Computed values

Within LDA (VWN), HfCo2P2 in I4/mmm is found to have a calculated band gap of 0.00 eV.
Hg2Cd2MgSe5 in R3m was studied in EV93, where its calculated band gap equals 0.54 eV.
Within SG4, Cd3Ru2Y in P6/mmm (external pressure of 10 GPa) is found to have a calculated band gap of 0.00 eV.
NaSbTe2 in P1 (P1 chemical order, 58% hetero-pairs) was studied in DFT (r2SCAN), where its calculated band gap equals 0.85 eV. As measured, NaSbTe2 (alloy, Fm-3m) has a band gap of 0.47 eV.
Sn7S2Se2Te3 in R-3m (-1.2% biaxial strain parallel to (0001)) was studied in DFT (LDA), where its calculated band gap equals 0.00 eV.
WLuBa2O6 in C2/m (in the unit cell of Ca2LuWO6) was studied in DFT (r2SCAN), where its calculated band gap equals 0.00 eV.
BaSr5Au4Zn4As8 in C2/m (at 2 GPa) was studied in hybrid DFT (HSE06), where its calculated band gap equals 0.00 eV.
Within MS1, TiCdN2 in I-42d (in the unit cell of ZnTiN2) is found to have a calculated band gap of 1.86 eV.